Calculations on Cd5ZnSe6 (R3) with HSE06@PBE yield a theoretical minimum direct energy gap of 1.528 eV.
Calculations on PbSi₂C₃ (#156) (at a pressure of 3 GPa) with GGA-PBEsol yield an atomic volume of 12.5 Å³/atom.
With r²SCAN, we obtain for PdAu3In (P3m1) an atomic volume of 19.8 Å³/atom.
Calculations on K₂Sn₂AsSb (#156) with DFT-LDA (remark: doubtful: the gap is so narrow that the bands may be inverted) yield an electron effective mass of 0.83 m₀.
Calculations on Sr₂AlTaO₆ (#123) (at a pressure of 6 GPa) with GGA-PBEsol yield a theoretical energy gap of 0.97 eV.
Experiment gives Mg0.25Zn0.75O (alloy, P63mc) a band gap of 3.83 eV (film, optical absorption). With HSE06@PBE, we obtain for ordered Mg₀.₂₅Zn₀.₇₅O (#38) a theoretical minimum direct energy gap of 2.973 eV.
Calculations on Li₄YNbN₄ (#10) with PET-OMat-S (machine-learned potential) yield a polycrystalline shear modulus in the Voigt-Reuss-Hill approximation of 96.92 GPa and a polycrystalline Young's modulus (Hill) of 228.1 GPa.
Calculations on 3R-CaGe₂ with GGA-PBE yield an atomic volume of 24.5 Å³/atom.
With r²SCAN, we obtain for MnSe₂O₆ (#14) (remark: doubtful) a hole effective mass (harmonic mean over directions) of 2.899 m₀.
With SevenNet-l3i5 (machine-learned potential), we obtain for InGa4AlP6 (P3m1) (remark: without LO-TO splitting) a maximum zone-center phonon frequency (no LO-TO splitting) of 391 cm-1.
Calculations on ordered W₀.₅Mo₀.₅ (#65) (+1.5% (010) biaxial strain) with EAM (force field) yield an atomic volume of 16.1 Å³/atom.
Calculations on YGaO₃ (#12) with MACE-MPA-0+D3(BJ) (machine-learned potential) yield an atomic volume of 13.7 Å³/atom.
Experimentally, CdS (P63mc) has a band gap of 2.42 eV (bulk). With AM05, we obtain for hexagonal CdS a theoretical minimum direct energy gap of 1.344 eV.
With DFT-LDA, we obtain for PbVCSn (#156) an electronic DOS in a window of about ±0.2 eV centered on the Fermi energy of 0.865 states/eV per atom, a Fermi-surface average of v_F of 2.336 10⁵ m/s, an electron spin polarization in an energy window around E_F of 47.98 % and a largest local magnetic moment (spin contribution) of 1.142 Bohr magnetons.
With PET-OMat-S (machine-learned potential), we obtain for ordered Ta₀.₅Nb₀.₅As (#25) an atomic volume of 17.7 Å³/atom.
With GGA-PBEsol, we obtain for CuGa₂Al₃O₈ (#8) ([001]–[010] shear strain: +2.25%) a mean nearest-neighbour (NN) spacing of 1.828 Å, a distance from gallium to the closest atom in its first coordination shell of 1.802 Å and a maximum distance from Ga to its first-shell neighbors of 1.890 Å.